{"compound": "monoclinic ordered Ba0.5Sr0.25Ca0.25O", "space_group": "P2/m, no. 10", "system": "neutral vacant calcium site, 32-atom host supercell", "method": "DFT-r2SCAN", "net spin magnetization integrated over the cell [μ_B]": 2, "maximum atom-resolved spin moment [μ_B]": 0.418}
{"compound": "tetragonal BaGe2Mg2", "space_group": "I4/mmm, no. 139", "system": "lead dopant on a magnesium site, 1 out of 10", "method": "TASK", "electronic density of states near the Fermi level (within about 0.4 eV) [states/eV per atom]": 0.266}
{"compound": "rhombohedral NiTa2V3", "space_group": "R-3m, no. 166", "system": "neutral tantalum-on-nickel antisite defect, 24-atom supercell, elemental reference states", "method": "DFT-HSE06", "remark": "doubtful: it includes the strain energy of another functional's geometry", "ΔEf [eV]": -0.04}
{"compound": "monoclinic Pt3Si(010) slab", "system": "film thickness 3.9 Å", "method": "DFT-HSE06", "remark": "doubtful: it includes the strain energy of another functional's geometry", "E_surf [J/m^2]": 1.78}
{"compound": "Ag3Cu4", "space_group": "R3", "method": "SCAN+rVV10", "electronic density of states near the Fermi level (within about 0.4 eV) [states/eV per atom]": 0.273}
{"compound": "orthorhombic Cu2GeO4", "space_group": "Fddd, no. 70", "system": "tungsten dopant on a copper site, 1 out of 8", "method": "DFT-HSE06", "remark": "doubtful: it includes the strain energy of another functional's geometry", "substitutional energy [eV]": 0.90}
{"compound": "monoclinic Ga2Ge4La3(110) slab", "space_group": "C2/m, no. 12", "system": "film thickness 12.0 Å", "method": "HISS", "electronic density of states near the Fermi level (within about 0.2 eV) [states/eV per atom]": 0.285}
{"compound": "rhombohedral NiS2Te", "space_group": "R-3m, no. 166", "method": "DFT-r2SCAN", "E_f [eV/atom]": -0.19}
{"compound": "CaHfIr", "space_group": "P4/nmm", "system": "(100) surface, 11.2 Å film", "method": "DFT-PBEsol", "calculated Eg [eV]": 0.00}
{"compound": "orthorhombic ordered Ga0.5Al0.5P0.625As0.375", "space_group": "Pmm2, no. 25", "system": "neutral phosphorus-on-gallium antisite defect (site 2 of 4), 32-atom supercell, elemental reference states", "method": "MACE-MPA-0+D3(BJ) (machine-learned potential)", "ΔEf [eV]": 1.81}
{"compound": "tetragonal AlGa5Sn", "space_group": "P4/mmm, no. 123", "system": "neutral carbon in an interstitial position, 28-atom host supercell", "method": "DFT (LDA)", "electronic density of states near the Fermi level (within about 0.4 eV) [states/eV per atom]": 0.428}
{"compound": "tetragonal AgAl4", "space_group": "I4/mmm, no. 139", "system": "cadmium dopant on a silver site, 1 out of 5", "method": "DFT-r2SCAN", "a-axis lattice constant [angstrom]": 2.863, "c [angstrom]": 19.99, "mean dopant-site bond length (CN = 12) [angstrom]": 2.894, "ΔV/V (per-atom volumes) [%]": 1.431}
{"compound": "ordered GaTe0.25Se0.25S0.5", "system": "neutral vacant gallium site (next to 1 Ga, 2 S and 1 Te) in a sheet, 32-atom supercell, elemental reference states", "method": "DFT-r2SCAN", "remark": "doubtful: it includes the strain energy of another functional's geometry", "ΔEf [eV]": 2.37}
{"compound": "tetragonal Au4PtSc5", "space_group": "P4/mmm, no. 123", "method": "DFT-r2SCAN", "remark": "doubtful: the k-mesh, or the interpolation on it, may be too coarse", "a-axis lattice constant [angstrom]": 3.351, "c [angstrom]": 16.96}
{"compound": "rhombohedral CGe5Si4Sn2", "space_group": "R3, no. 146", "method": "MACE-MPA-0 (machine-learned potential)", "polycrystalline shear modulus in the Voigt-Reuss-Hill approximation [GPa]": 25.00, "polycrystalline Young's modulus (Hill) [GPa]": 64.96, "single-crystal elastic constant C11 [GPa]": 83.57, "single-crystal elastic constant C12 [GPa]": 35.09, "single-crystal elastic constant C13 [GPa]": 35.37, "single-crystal elastic constant C33 [GPa]": 110.9}
{"compound": "orthorhombic BCU", "space_group": "Cmcm, no. 63", "system": "neutral hydrogen in an interstitial position, 24-atom host supercell", "method": "DFT-PBEsol", "electronic density of states near the Fermi level (within about 0.4 eV) [states/eV per atom]": 1.104}
{"compound": "orthorhombic O4Pb3", "space_group": "Pbam, no. 55", "system": "tantalum dopant on a lead site (site 1 of 2), 1 out of 12", "method": "DFT-PBEsol", "substitutional energy [eV]": -6.40}
{"compound": "Ca3Ga4Al2", "space_group": "C2/m", "system": "neutral O interstitial, 27-atom cell, from the pure elements", "method": "DFT-r2SCAN", "ΔEf [eV]": -4.46}
{"compound": "I3Ru", "system": "isolated sheet", "method": "DFT-PBEsol", "remark": "doubtful: the moment doesn't fit the electron count, so bands are partly filled on this k-mesh", "maximum atom-resolved spin moment [μ_B]": 0.448}
{"compound": "1T-HfS2", "space_group": "P-3m1", "method": "DD-RSH-CAM", "calculated largest energy gap near the Fermi level [eV]": 1.988, "calculated E_gap (HOMO-LUMO) [eV]": 1.988, "measured": "band gap = 1.96 eV (1T octahedral layered)"}
{"compound": "Ca2Cu2Ga", "system": "(100) film, about 8 Å thick, with Cd for the outermost Ca", "method": "AM05", "work function Φ [eV]": 4.15}
{"compound": "Ga3Al5As8", "space_group": "Pmm2", "system": "Ge substituting for Ga (site 2 of 2), 1 in 6", "method": "DFT-r2SCAN", "a-axis lattice constant [angstrom]": 4.034, "unit cell dimension b [angstrom]": 8.043, "c [angstrom]": 11.35, "mean dopant-site bond length (CN = 4) [angstrom]": 2.522, "ΔV/V (per-atom volumes) [%]": 0.779}
{"compound": "tetragonal BiPt9Sn2", "space_group": "P4/mmm, no. 123", "system": "neutral carbon in an interstitial position, 24-atom supercell, elemental reference states", "method": "DFT-HSE06", "remark": "doubtful: it includes the strain energy of another functional's geometry", "ΔEf [eV]": 3.19}
{"compound": "orthorhombic GeO4Sr2", "space_group": "Ama2, no. 40", "system": "barium dopant on a strontium site (15-fold site), 1 out of 8", "method": "GW (G0W0 from r2SCAN)", "calculated largest energy gap near the Fermi level [eV]": 5.359, "calculated E_gap (HOMO-LUMO) [eV]": 5.359}